Computed values

r²SCAN+U predicts that tenorite (cupric oxide) has a computed direct band gap of 1.33 eV. BLYP gives defect chalcopyrite ZnGa2Se4 (I-4) an atomic volume of 26.9 Å3/atom. HSE06 gives antifluorite Li2S (Fm-3m) a computed direct band gap of 5.39 eV. In the lab, NaFeO2 (R-3m) shows a saturation moment per atom of 1.25 μB (in a saturating field, pulsed-field magnetization to 25 T). r²SCANh gives sodium ferrite (Pna21) (remark: in its own antiferromagnetic order) a magnetization M of 0.00 μB/atom.